Calculated properties

We ran WC on a ThCr2Si2-type Co2P2Sr(101) slab (space group I4/mmm, tetragonal) (3.5 Å thick film) and found that its work function is 4.27 eV.

When a MoO5W(010) slab (space group Amm2, orthorhombic) (5.6 Å thick film) is calculated with DFT-PBEsol, the work function is 3.62 eV.

We ran PW91 on a Cr2N2NbW(100) slab (space group P4/nmm, tetragonal) (9.0 Å thick film) (remark: doubtful) and found that its work function is 3.84 eV.

In experiments on PtSi (Pnma), the work function is 5.4 eV (approximate mid-value of reported values). When the (001) surface of orthorhombic PtSi (space group Pnma) (5.9 Å film) is calculated with DFT-PBEsol, the work function is 4.74 eV.

When the (10-10) surface of TiMoN2 (space group P-3m1) (7.4 Å film) is calculated with DFT-PBE, the work function is 4.22 eV.

When the (110) surface of Fe2CoNiB2 (space group Fmm2) (5.3 Å film) is calculated with DFT-PBE, the work function is 4.30 eV.

When a Mo2Nb(10-10) slab (space group P-3m1, trigonal) (5.3 Å thick film) is calculated with DFT-PBEsol (remark: doubtful: the cells may differ in a second way, such as a distortion that only some of them made, so their differences needn't come from the stated change), the work function is 4.20 eV.

We ran DFT-PBEsol on an AsCdPSn(11-20) slab (space group R3m, rhombohedral) (6.4 Å thick film) and found that its work function is 5.09 eV.

We ran DFT-PBE on an ordered In0.5Al0.5Bi(11-20) slab (space group R-3m, rhombohedral) (8.5 Å thick film) and found that its work function is 4.15 eV.

In the lab, PtTe2 (1T, P-3m1) shows a work function of 4.65 eV (single crystal, (001) face, ultraviolet photoelectron spectroscopy). We ran DFT-PBEsol on the (10-10) surface of moncheite (PtTe2) (10.5 Å thick film) and found that its work function is 4.89 eV.

We ran DFT (LDA) on an AuGaLi2(110) slab (space group F-43m, cubic) (8.7 Å thick film) and found that its work function is 3.89 eV.

We ran DFT-PBEsol on an AlCo2Cu2(001) slab (space group I4/mmm, tetragonal) (21.9 Å thick film) and found that its work function is 4.42 eV.

We ran DFT-PBE on a (10-10) film of YAuSn (about 8 Å thick, with Ge for the outermost Sn) and found that its work function is 4.40 eV.

When a neutral Ga-on-Te antisite (next to 3 Ga) in a sheet of GaAlTe2 (under -0.8% of biaxial strain in its plane, 36-atom cell) is calculated with DFT-PBEsol (remark: doubtful), the work function is 4.64 eV.

We ran DFT-PBEsol on a (10-10) film of Sc2GaN3 (about 8 Å thick ({211} on the underlying cubic axes), with Bi for the outermost Sc) and found that its work function is 4.17 eV.

When the (11-20) surface of MnCo (space group P-6m2) (6.1 Å film) is calculated with DFT-PBEsol (remark: doubtful), the work function is 4.53 eV.

We ran DFT-PBEsol on a CoFe(010) slab (space group P21/m, monoclinic) (11.8 Å thick film) and found that its work function is 4.97 eV.

In the lab, GaSb (F-43m) shows a work function of 4 eV (single crystal, (100) face, p-type). We ran DFT-r2SCAN on a GaSb(100) slab (space group I-4m2, tetragonal) (16.6 Å thick film) and found that its work function is 4.33 eV.

When a sheet of Ni3TeP3Cl3 (space group R3) (1 layer) is calculated with DFT (LDA) (remark: doubtful), the work function is 4.41 eV.

When Ir (phase not stated) is measured, the work function is 5.4 eV (value at 0 K, vacuum thermionic emission). We ran vdW-DF-C09 on the (10-10) surface of hcp Ir (space group P63/mmc) (11.8 Å film) and found that its work function is 5.29 eV.

We ran DFT-PBEsol on the (001) surface of Fe2GeSi (space group P21) (4.5 Å film) and found that its work function is 4.57 eV.

When the (10-10) surface of NiAs-type CrTe (space group P63/mmc) (7.0 Å film) is calculated with DFT-r2SCAN, the work function is 4.63 eV.

When a B20 GeRh(001) slab (4.9 Å thick film) is calculated with DFT-r2SCAN, the work function is 4.55 eV.

We ran DFT-r2SCAN on a Heusler AlMn2V(110) slab (6.1 Å thick film) (remark: doubtful) and found that its work function is 4.94 eV.

We ran DFT (LDA) on a C2Mo3N2Ti(11-20) slab (space group P-3m1, trigonal) (4.3 Å thick film) and found that its work function is 4.20 eV.

We ran DFT-r2SCAN on the (010) surface of ZrPtSi2 (space group Pmc21) (6.9 Å film) and found that its work function is 2.98 eV.

When a COW2(11-20) slab (space group P3m1, trigonal) (8.8 Å thick film) is calculated with DFT-PBEsol, the work function is 4.62 eV.

When a nanosheet of CuO2Sn (space group P4mm, tetragonal) (thickness of 2 layers) is calculated with PBE+D3(BJ) (remark: doubtful), the work function is 5.17 eV.

We ran DFT-PBE on a LiNiP(100) slab (space group P4/nmm, tetragonal) (9.3 Å thick film) and found that its work function is 4.35 eV.

We ran DFT-PBEsol on a Ge2NiPd(010) slab (space group Pmn21, orthorhombic) (5.6 Å thick film) and found that its work function is 4.56 eV.

As measured, Pt (Fm-3m) has a work function of 5.36 eV (average over surfaces). When a fcc Pt(001) slab (3.9 Å thick film) is calculated with DFT-r2SCAN, the work function is 5.82 eV.

When a SiTi(100) slab (space group Cmmm, orthorhombic) (7.3 Å thick film) is calculated with vdW-DF-cx, the work function is 3.66 eV.